| compound | space group | case | theory | remark | result | experiment |
|---|---|---|---|---|---|---|
| orthorhombic Sc2GaAl2P5 | #44 | - | GGA-PBEsol | - | density 2.760 g/cm^3; nearest-neighbor distance averaged over all atoms 2.401 angstrom; cell length a 3.919 angstrom; lattice constant b 20.63 angstrom; lattice constant c 5.483 angstrom; average P-site bond length (4 nearest neighbors) 2.440 angstrom | - |
| GaAlAs2 | P-3m1 | - | PBEsol+D3(BJ) | - | calculated band gap 0.00 eV | - |
| tetragonal copper(II) oxide (CuO) | #131 | uniaxial strain ∥ [001]: +2.4%, transverse dimensions constant | CHGNet 0.3.0 (machine-learned potential) | without LO-TO splitting | highest-frequency Γ mode without LO–TO splitting 351 1/cm | unstrained CuO (monoclinic (tenorite), C2/c): highest zone-centre phonon = 625 cm⁻¹ (powder, 300 K, Raman spectroscopy) |
| trigonal ordered Ge0.75Si1.25C | #156 | - | GGA-PBEsol | - | density of states N(E) averaged over approximately EF ± 0.4 eV 0.261 states/eV per atom | - |
| hexagonal MoRu | #187 | - | GGA-PBE | - | mean atomic volume 14.7 Å³ per atom | - |
| tetragonal MgCu2O4 | #88 | - | GGA-PBE | - | cell length a 5.443 angstrom; lattice constant c 9.426 angstrom; density 5.122 g/cm^3; nearest-neighbor distance averaged over all atoms 1.896 angstrom; d_min(Mg–first shell) 2.203 angstrom; largest Mg–ligand distance in the first coordination shell 2.368 angstrom | - |
| cupric fluoride (CuF2) | - | isolated sheet, biaxial in-plane strain ε = +1.2% | rSCAN | - | magnetic moment per atom 0.33 Bohr magnetons per atom | - |
| hexagonal ordered W0.5Mo0.5S2 | #187 | uniaxial [11-20] strain of +2.4% | GFN1-xTB (tight binding) | - | mean atomic volume 17.6 Å³ per atom | - |
| Fe9PtNi2 | P4/mmm | - | GGA-PBEsol | - | mean atomic volume 11.6 Å³ per atom | - |
| germanium(II) oxide (GeO) | - | isolated sheet | GGA-PBE | - | electron affinity 3.37 eV | - |
| InBN2 | R-3m | - | PET-OMat-S (machine-learned potential) | - | minimum optical phonon frequency ω_min at the Γ point (imaginary modes negative) -537.5 1/cm | - |
| orthorhombic TaNbSiGe | #25 | 1.5 GPa | GGA-PBEsol | - | cell length a 3.196 angstrom; lattice constant b 8.104 angstrom; lattice constant c 4.932 angstrom; density 9.737 g/cm^3; nearest-neighbor distance averaged over all atoms 2.658 angstrom; d_min(Si–first shell) 2.639 angstrom | - |
| pilsenite (Bi4Te3) | R-3m | - | r²SCAN | doubtful: it includes the strain energy of another functional's geometry | ΔHf -0.19 eV/atom | - |
| monoclinic ordered Sn2.5Ge1.5Pb | #8 | - | GGA-PBEsol | - | density of states N(E) averaged over approximately EF ± 0.2 eV 0.121 states/eV per atom | - |
| monoclinic SnSi2 | #12 | uniaxial [001] strain of +1% | MACE-MPA-0 (machine-learned potential) | - | energy difference ΔE with respect to the unstrained lattice 0.595 meV atom⁻¹; axial stress under uniaxial loading (tensile positive) 0.768 GPa | - |
| orthorhombic Zn3SeTe2 | #36 | (001)-plane biaxial strain: +1.5% | GGA-PBE | - | largest Te–ligand distance in the first coordination shell 2.691 angstrom; strain component in the direction normal to (001) -0.768 % | - |
| tetragonal HfZrGe2O8 | #82 | (001)-plane biaxial strain: +0.8% | GGA-PBEsol | - | CBM effective mass 0.77 mₑ | - |
| Cd2SeTe | R3m | - | Stillinger-Weber (force field) | without LO-TO splitting | highest-frequency Γ mode without LO–TO splitting 241 1/cm | - |
| SrPbO3 | Imma | - | SevenNet-0 (machine-learned potential) | - | minimum optical phonon frequency ω_min at the Γ point (imaginary modes negative) -43.88 1/cm | - |
| tetragonal Hf2ZrNbO8 | #115 | - | GGA-PBEsol | - | cell length a 3.556 angstrom; lattice constant c 10.19 angstrom; density 8.622 g/cm^3; nearest-neighbor distance averaged over all atoms 2.057 angstrom; d_min(Zr–first shell) 2.071 angstrom; largest Zr–ligand distance in the first coordination shell 2.071 angstrom | - |
| trigonal HfTiNbN3 | #164 | 33% unlike-species pairs, P-3m1 ordering | WC | doubtful: it includes the strain energy of another functional's geometry | ΔHf -1.63 eV/atom | - |
| tetragonal Li2PbSbBi | #99 | - | MS2 | - | mean atomic volume 27.6 Å³ per atom | - |
| orthorhombic lead monoxide (PbO) | #31 | (010)-plane biaxial strain: +1.6% | rev-vdW-DF2 | - | energy difference ΔE with respect to the unstrained lattice 1.736 meV atom⁻¹; average in-plane normal stress (+ tensile, − compressive) 1.096 GPa | - |
| RbAgCuBr4 | P42/mmc | - | r²SCAN | - | mean atomic volume 35.0 Å³ per atom | - |
| FeBi2Se4 | - | sheet | WC | - | density of states N(E) averaged over approximately EF ± 0.2 eV 0.535 states/eV per atom; spin polarisation near the Fermi level -90.99 %; largest single-site spin moment (m_max) 3.253 μ_B | - |
| rhombohedral BaSrNBr | #160 | - | SevenNet-l3i5 (machine-learned potential) | - | minimum optical phonon frequency ω_min at the Γ point (imaginary modes negative) 62.38 1/cm | - |
| orthorhombic chromium niobate (CrNbO4) | #65 | - | MACE-MPA-0 (machine-learned potential) | - | G_VRH 90.36 GPa; Hill Young's modulus EH 237.1 GPa; ν_VRH 0.312; longitudinal sound velocity vl (polycrystalline) 8.056 km/s; vt (polycrystal) 4.211 km/s; Debye temperature (elastic) 624.2 K | CrNbO4 (alloy, P42/mnm): shear modulus = 100 GPa, Young's modulus = 253 GPa |
| orthorhombic TiSi2O6 | #21 | uniaxial strain ∥ [010]: -2.4%, transverse dimensions constant | rigid-ion Morse (force field) | - | energy difference ΔE with respect to the unstrained lattice 4.446 meV atom⁻¹; axial stress under uniaxial loading (tensile positive) -3.772 GPa | - |
| hexagonal ordered Mo0.5W0.5Te2 | #187 | - | rev-vdW-DF2 | - | ΔHf -0.15 eV/atom | - |
| CaCo2O4 | Pnma | -0.5% uniaxial strain along [100] | GGA-PBEsol | doubtful | directionally averaged hole effective mass (harmonic mean) 7.546 mₑ | - |
| orthorhombic ordered Ge0.5Si0.5O2 | #65 | - | LDA | - | bulk modulus 289 GPa | - |
| tetragonal yttrium niobate (YNbO4) | #115 | 4 GPa | GGA-PBEsol | doubtful | CBM effective mass 0.59 mₑ | - |